Calculations on a free-standing 2D crystal of NbSSe with DFT (PBEsol) yield a unit-cell parameter a of 3.360 Å, a nearest-neighbor distance averaged over all atoms of 2.498 Å, a vertical height h between the lowest and highest atoms of 3.220 Å, a shortest Nb–neighbor distance in the first coordination shell of 2.450 Å and a longest Nb bond length in the first coordination shell of 2.594 Å.

With DFT (PBEsol), we obtain for Ga2AlN3 (P3m1) (-1% uniaxial strain along [11-20]) a unit-cell parameter a of 3.158 Å, a c-axis lattice parameter of 15.39 Å, a density of 5.242 g/cm3, a nearest-neighbor distance averaged over all atoms of 1.916 Å, a shortest Al–neighbor distance in the first coordination shell of 1.896 Å and a longest Al bond length in the first coordination shell of 1.913 Å.

Calculations on orthorhombic Hf₂TiMoSi₄ (Pmmm) with DFT (PBE) yield a unit-cell parameter a of 3.699 Å, a b lattice parameter of 4.590 Å, a c-axis lattice parameter of 7.551 Å, a density of 7.942 g/cm3 and a nearest-neighbor distance averaged over all atoms of 2.608 Å.

With PBE+D3(BJ), we obtain for trigonal MoVS₃Te (P3m1) ((0001) in-plane biaxial strain of +1.2%) a unit-cell parameter a of 3.279 Å, a c-axis lattice parameter of 11.99 Å, a density of 5.511 g/cm3, a nearest-neighbor distance averaged over all atoms of 2.440 Å, a shortest Te–neighbor distance in the first coordination shell of 2.712 Å and a longest Te bond length in the first coordination shell of 2.712 Å.

Calculations on trigonal MoSeTe (P3̄m1) with PBE+D3(BJ) yield a unit-cell parameter a of 3.387 Å, a c-axis lattice parameter of 13.23 Å, a density of 7.644 g/cm3 and a nearest-neighbor distance averaged over all atoms of 2.597 Å.

With r2SCAN meta-GGA, we obtain for monoclinic MoPAs (Cm) (uniaxial strain ∥ [100]: +1.6%) a unit-cell parameter a of 8.939 Å, a b lattice parameter of 3.241 Å, a c-axis lattice parameter of 7.631 Å, a density of 6.998 g/cm3, a nearest-neighbor distance averaged over all atoms of 2.469 Å and a shortest Mo–neighbor distance in the first coordination shell of 2.482 Å.

With r2SCAN meta-GGA, we obtain for orthorhombic ordered Sn₀.₄Si₀.₁Ge₀.₅ (Imm2) (uniaxial strain ∥ [010]: -1.5%) a unit-cell parameter a of 4.253 Å, a b lattice parameter of 4.187 Å, a c-axis lattice parameter of 30.36 Å, a density of 5.320 g/cm3, a nearest-neighbor distance averaged over all atoms of 2.560 Å and a shortest Sn–neighbor distance in the first coordination shell of 2.602 Å.

With DFT (PBEsol), we obtain for monoclinic AuBiTe₄ (P2/m) a unit-cell parameter a of 5.837 Å, a b lattice parameter of 4.188 Å, a c-axis lattice parameter of 7.353 Å, a density of 8.469 g/cm3, a nearest-neighbor distance averaged over all atoms of 2.829 Å and a β (conventional cell) of 91.58 °.

Calculations on trigonal K₂AgCl₃ (P3̄m1) with DFT (PBEsol) yield a unit-cell parameter a of 4.225 Å, a c-axis lattice parameter of 10.15 Å, a density of 3.094 g/cm3 and a nearest-neighbor distance averaged over all atoms of 2.926 Å.

With r2SCAN meta-GGA, we obtain for tetragonal RuCu₂Al₆ (I4/mmm) (under an applied pressure of 4.5 GPa) a unit-cell parameter a of 4.012 Å, a c-axis lattice parameter of 17.36 Å, a density of 4.636 g/cm3, a nearest-neighbor distance averaged over all atoms of 2.465 Å, a shortest Al–neighbor distance in the first coordination shell of 2.443 Å and a longest Al bond length in the first coordination shell of 2.494 Å.

Calculations on rhombohedral SrAl₂ZrO₆ (R32) (under an applied pressure of 3 GPa) with DFT (PBE) yield a unit-cell parameter a of 5.274 Å, a c-axis lattice parameter of 12.81 Å, a density of 5.309 g/cm3, a nearest-neighbor distance averaged over all atoms of 1.962 Å, a shortest Zr–neighbor distance in the first coordination shell of 2.071 Å and a longest Zr bond length in the first coordination shell of 2.071 Å.

Calculations on rhombohedral B₅P₃As₂ (R3m) (uniaxial strain ∥ [0001]: +1.5%) with DFT (PBEsol) yield a unit-cell parameter a of 3.266 Å, a c-axis lattice parameter of 40.66 Å, a density of 3.937 g/cm3, a nearest-neighbor distance averaged over all atoms of 1.986 Å, a shortest P–neighbor distance in the first coordination shell of 1.963 Å and a longest P bond length in the first coordination shell of 1.996 Å.

Calculations on orthorhombic WTiMo₂Te₈ (Pmm2) with rev-vdW-DF2 yield a unit-cell parameter a of 3.569 Å, a b lattice parameter of 13.82 Å, a c-axis lattice parameter of 6.216 Å, a density of 7.826 g/cm3 and a nearest-neighbor distance averaged over all atoms of 2.739 Å.

With DFT (PBEsol), we obtain for NdFeNi4 (P-6m2) (-2.4% uniaxial strain along [0001]) a unit-cell parameter a of 4.937 Å, a c-axis lattice parameter of 3.802 Å, a density of 8.997 g/cm3, a nearest-neighbor distance averaged over all atoms of 2.455 Å, a shortest Fe–neighbor distance in the first coordination shell of 2.377 Å and a longest Fe bond length in the first coordination shell of 2.377 Å.

Calculations on SrAg2 (Imma) (+1% biaxial strain in the (001) plane) with DFT (PBE) yield a unit-cell parameter a of 4.897 Å, a b lattice parameter of 7.848 Å, a c-axis lattice parameter of 8.313 Å, a density of 6.307 g/cm3, a nearest-neighbor distance averaged over all atoms of 3.013 Å and a shortest Sr–neighbor distance in the first coordination shell of 3.364 Å. Experiment gives SrAg2 (Imma) a = 4.817, b = 7.71, c = 8.263 Å (diffraction, on the paper's own axes).

With PBE+U, we obtain for orthorhombic CaPbV₂O₆ (Amm2) a unit-cell parameter a of 3.757 Å, a b lattice parameter of 7.589 Å and a c-axis lattice parameter of 9.416 Å.